First-principles data

compound & symmetry & case & method & remark & result & measured \\
\hline
Sr$_2$CaMoO$_6$ & Fm$\bar{3}$m & - & WC & - & calculated bandgap energy 2.08 eV & Sr2CaMoO6 (P21/c): band gap 2.7 eV (powder, diffuse reflectance) \\
willemite-II trisilicon tetranitride & - & - & LDA & - & calculated bandgap energy 4.02 eV & Si3N4 (amorphous): band gap 5.0 eV (stoichiometric) \\
CaF2-type cobalt disilicide & - & -3% biaxial strain parallel to (001) & PET-OMat-S (machine-learned potential) & without LO-TO splitting & highest phonon wavenumber at q = 0 (without LO–TO splitting) 350 cm-1 & - \\
4H-carborundum & - & +2.25% biaxial strain parallel to (0001) & non-SCC DFTB (tight binding) & without LO-TO splitting & highest phonon wavenumber at q = 0 (without LO–TO splitting) 769 cm-1 & unstrained SiC (3C (zinc blende), F-43m): highest zone-centre phonon 797.5 cm⁻¹ (292 K, FTIR reflectance) \\
ScNb3Al12 & P4mm & on the lattice of ScHf3Al12 & r2SCAN & - & density of states within about 0.4 eV of the Fermi energy 0.322 states/eV per atom & - \\
PtVSe4 & P2/m, no. 10 & - & PBE+D3(BJ) & - & formation energy from the elements -0.43 eV atom⁻¹ & - \\
ZrSi$_2$O$_6$ & C222 & uniaxial strain ε = +1% along [100] & PBE & - & total energy per atom referenced to zero strain 0.480 meV/atom; σ$_{uniaxial}$ (tensile > 0) 0.979 GPa & - \\
NiBi$_2$ & C2/m & -0.8% biaxial strain parallel to (001) & PBE & - & average volume per atom 24.2 Å³ per atom & - \\
tistarite (dititanium trioxide) & - & - & LDA & doubtful & density of states within about 0.2 eV of the Fermi energy 0.429 states/eV per atom & - \\
MgCdZn$_8$Se$_{10}$ & P3m1 & +1.5% biaxial strain parallel to (10$\bar{1}$0) & r2SCAN & - & c 33.87 angstrom; mass per unit volume 4.999 g/cm3; mean nearest-neighbour distance 2.482 angstrom; shortest Se–neighbor distance in the first coordination shell 2.466 angstrom; maximum distance from Se to its first-shell neighbors 2.668 angstrom; out-of-plane strain ε$_⊥$ for the (10$\bar{1}$0) orientation -1.265 % & - \\
ScMn$_6$Sn$_4$Ge$_2$ & P6/mmm & - & optB86b-vdW & - & total magnetic moment per atom 0.92 μB/atom & - \\
TiMoAl2 & Pmmm & - & TPSS & - & average volume per atom 15.4 Å³ per atom & - \\
Cu$_2$V$_3$TaO$_8$ & R$\bar{3}$m & - & PBE+U & - & formation energy from the elements -2.25 eV atom⁻¹ & - \\
gallium mononitride & - & - & PBE & - & calculated bandgap energy 1.95 eV & band gap 3.4 eV (hexagonal) \\
TiPtS$_2$Se$_2$ & P$\bar{3}$m1 & +2% biaxial strain parallel to (0001) & rev-vdW-DF2 & - & calculated bandgap energy 0.00 eV & - \\
ScSbO$_4$ & I4$_1$/amd & - & LDA & - & K$_0$ 161 GPa & - \\
FeAg$_3$InAl$_5$ & P3m1 & - & PBE & - & calculated gap between occupied and unoccupied bands at the sampled k-points (may overestimate the band gap, reported as 0 below 0.1 eV) 0.00 eV & - \\
Sr2RuHfO6 & P4/mmm & - & revPBE & - & total magnetic moment per atom 0.00 μB/atom & - \\
barium iron tantalate & P4/mmm & - & PET-OMat-S (machine-learned potential) & not the ground state & second-order elastic constant C$_{44}$ 96.46 GPa; Poisson's ratio ν$_H$ in the Hill approximation 0.235; longitudinal sound speed in the polycrystalline material 6.033 km s⁻¹; polycrystalline shear wave velocity 3.550 km s⁻¹; Θ$_D$ (elastic) 487.4 K & - \\
Ti$_4$S$_2$Se$_3$Te$_3$ & P3m1 & - & PET-OMat-S (machine-learned potential) & doubtful: it includes the strain energy of another functional's geometry & formation energy from the elements -0.87 eV atom⁻¹ & - \\
silicon(IV) oxide & P6$_2$22 & - & PBE+D3(BJ) & doubtful: it includes the strain energy of another functional's geometry & total-energy difference E − E_I$\bar{4}$m2 -60.40 meV/atom & - \\
LiAuCl$_2$ & R$\bar{3}$m & under 9 GPa pressure & PBE & - & calculated E$_g$^dir 1.674 eV & - \\
Sr2TiSnO6 & I4/m & +1.6% uniaxial strain along [100] & r2SCAN+rVV10 & - & lowest Γ-point phonon frequency excluding acoustic modes (imaginary reported as negative) -63.81 cm-1 & - \\
LiGa$_3$ & Pm$\bar{3}$m & - & PBEsol & doubtful & Fermi-surface average of v$_F$ 12.67 10⁵ m/s & - \\